{"formula": "monoclinic CoFeO(PO4)", "sg": "C2/c", "xc": "r2SCAN+rVV10", "V/N [A^3/atom]": 10.9, "expt.": "CoFeO(PO4) (Pnma): volume = 10.90 Å³/atom (diffraction)"}
{"formula": "NaRhGe", "sg": "P4/nmm", "case": "element: Rh", "xc": "PBEsol, harmonic", "Rh RMS thermal displacement per Cartesian direction at 298 K from PBEsol [Å]": 0.083}
{"formula": "tetragonal Na2CdSe2", "sg": "P-4m2", "xc": "r2SCAN+rVV10", "heat of formation [eV per atom]": -1.04}
{"formula": "monoclinic Cs2AgGaBr6", "sg": "P2_1/m", "xc": "HSE06", "calculated energy band gap [eV]": 3.08}
{"formula": "monoclinic CuRhS4", "sg": "P2_1/c", "xc": "r²SCAN", "heat of formation [eV per atom]": -0.39}
{"formula": "orthorhombic SrCaCl3", "sg": "Cmmm", "xc": "r²SCAN", "net magnetization [Bohr magnetons per atom]": 0.00}
{"formula": "trigonal Mg3NiCuSb3", "sg": "P3m1", "xc": "r²SCAN", "V/N [A^3/atom]": 20.8}
{"formula": "hexagonal EuCdSi", "sg": "P6_3/mmc", "xc": "r²SCAN", "heat of formation [eV per atom]": -0.46}
{"formula": "monoclinic Li3B2O4F", "sg": "C2/c", "xc": "r²SCAN", "calculated energy band gap [eV]": 6.92}
{"formula": "trigonal LiMn2TaO6", "sg": "P312", "xc": "r²SCAN", "net magnetization [Bohr magnetons per atom]": 0.20}
{"formula": "YbBeO2", "sg": "P21/c", "xc": "r²SCAN", "heat of formation [eV per atom]": -2.92}
{"formula": "tetragonal LiMg2CuGe2", "sg": "P-4m2", "xc": "r²SCAN", "heat of formation [eV per atom]": -0.23}